Simulation summary

Q: What does r2SCAN+D3(BJ) give for KrF<sub>3</sub> [P2<sub>1</sub>/c] (pressurized to 1.5 GPa)?
A: The d<sub>max</sub> from F to its first coordination shell is 1.897 angstrom and the volume change is -7.547 %.

Q: What does DFT (r2SCAN) give for HfSiC2 [P-4m2] (remark: without LO-TO splitting)?
A: The top zone-centre optical mode is 763 cm-1.

Q: What does PET-OMat-S+D3(BJ) (machine-learned potential) give for MgAl<sub>2</sub>SnO<sub>6</sub> [P-3m1] (pressurized to 6 GPa)?
A: The V/N is 10.6 Å³/atom.

Q: What does DFT (PBEsol) give for Ti<sub>3</sub>InN [Pm-3m] (ε_[001] = -1.6%, uniaxial)?
A: The calculated band gap is 0.00 eV.

Q: What does rSCAN give for BaMgLa<sub>2</sub>O<sub>5</sub> [Immm]?
A: The V/N is 15.5 Å³/atom.

Q: What does PET-MAD-S 1.6 (machine-learned potential) give for Au<sub>2</sub>Ag<sub>6</sub>Bi [Immm] (under +0.75% shear between [100] and [001])?
A: The strain energy is 0.087 meV/atom and the τ is 0.197 GPa.

Q: What does DFT (PBEsol) give for Li2USe3 [C2/m, #12]?
A: The V/N is 21.5 Å³/atom.

Q: What does DFT (PBEsol) give for Zr<sub>3</sub>Fe<sub>2</sub>Co [P4/mmm]?
A: The magnetization M is 0.13 Bohr magnetons per atom.

Task: estimate the PET-OMat-S (machine-learned potential) result for RuRh<sub>4</sub>Ni<sub>5</sub> [P3m1] ((0001) in-plane biaxial strain of +1.5%).
Answer: V/N 12.9 Å³/atom

Task: estimate the PET-OMat-S (machine-learned potential) result for CoPtPb<sub>8</sub> [C222].
Answer: lowest zone-centre optic mode frequency (negative when imaginary) 26.71 cm-1

Task: estimate the DFT (LDA) result for NbS2 [P-6m2] (at 1 GPa).
Answer: D(E) averaged from about 0.2 eV below to about 0.2 eV above E<sub>F</sub> 0.902 states/eV per atom and Fermi velocity averaged over the Fermi surface 2.469 10⁵ m/s

Q: What does DFT (PBEsol) give for Rb<sub>2</sub>Pb<sub>3</sub>Te<sub>5</sub> [C2/m] (same cell size and shape as Rb<sub>2</sub>Ge<sub>3</sub>Te<sub>5</sub>)?
A: The Hill shear modulus is 5.66 GPa, the E<sub>Hill</sub> is 15.71 GPa, the Poisson's ratio ν<sub>H</sub> in the Hill approximation is 0.387, the polycrystalline longitudinal sound velocity is 2.126 km s⁻¹, the polycrystalline transverse sound velocity is 0.914 km s⁻¹ and the θ<sub>D</sub>^el is 93.97 K.

Q: What does PET-OMat-S (machine-learned potential) give for Sr<sub>3</sub>Ag<sub>2</sub>Zn<sub>2</sub>P<sub>4</sub> [P-3m1] ((10-10) in-plane biaxial strain of -1.2%)?
A: The V/N is 22.4 Å³/atom.

Q: What does HSE06+D3(BJ) give for ZrSeS [P-3m1]?
A: The calculated band gap is 0.95 eV.
In experiments on ZrSeS (alloy, P-3m1), the band gap is 1.32 eV (optical absorption).

Task: estimate the PET-OMat-S (machine-learned potential) result for ZnZrO<sub>3</sub> [R3c].
Answer: V/N 12.1 Å³/atom

Q: What does DFT (LDA) give for InAl<sub>7</sub>N<sub>2</sub>P<sub>6</sub> [Pmm2] (ε_[010] = -1.2%, uniaxial)?
A: The calculated band gap is 0.00 eV.

Q: What does SCAN+rVV10 give for YbPd<sub>2</sub>Pt [P4/mmm] ((001) in-plane biaxial strain of -0.8%)?
A: The D(E) averaged from about 0.2 eV below to about 0.2 eV above E<sub>F</sub> is 0.896 states/eV per atom, the Fermi velocity averaged over the Fermi surface is 3.711 10⁵ m/s, the strain energy is 0.996 meV/atom and the mean in-plane stress σ<sub>∥</sub> (positive = tensile) is -1.626 GPa.

Task: estimate the vdW-DF3-opt2 result for Sr<sub>2</sub>WO<sub>4</sub> [I4/mmm].
Answer: V/N 14.1 Å³/atom

Q: What does LDA (VWN) give for CoPt<sub>2</sub> [I4/mmm] (same cell size and shape as CoCu<sub>2</sub>)?
A: The magnetization M is 0.60 Bohr magnetons per atom.

Q: What does PET-OMAD-S (machine-learned potential) give for HfZrB [P2<sub>1</sub>/m] (ordered P21/m structure with 64% unlike-atom pairs)?
A: The Hill shear modulus is 52.83 GPa, the E<sub>Hill</sub> is 138.4 GPa, the frequency of the highest optical mode at Γ in the computed cell is 754.3 cm-1, the ΔE relative to the P2/m configuration is -0.062 meV/atom, the Poisson's ratio ν<sub>H</sub> in the Hill approximation is 0.310 and the polycrystalline longitudinal sound velocity is 4.471 km s⁻¹.

Task: estimate the DD-RSH-CAM result for scheelite-type LuVO<sub>4</sub> ((001) in-plane biaxial strain of +1.6%).
Answer: calculated band gap 5.51 eV
Experiment gives unstrained LuVO4 (I41/amd) a band gap of 3.79 eV (normal-incidence reflectance maximum).

Task: estimate the r2SCAN+rVV10 result for HfPtVS6 [P312] (on the lattice of HfZrVS6).
Answer: calculated band gap 0.00 eV

Q: What does WC give for wurtzite MgTe?
A: The m<sub>h</sub>* (harmonic average over directions) is 0.444 m0.

Task: estimate the PET-OMat-S (machine-learned potential) result for Co<sub>2</sub>Pd<sub>2</sub>Mn [I4mm].
Answer: V/N 13.3 Å³/atom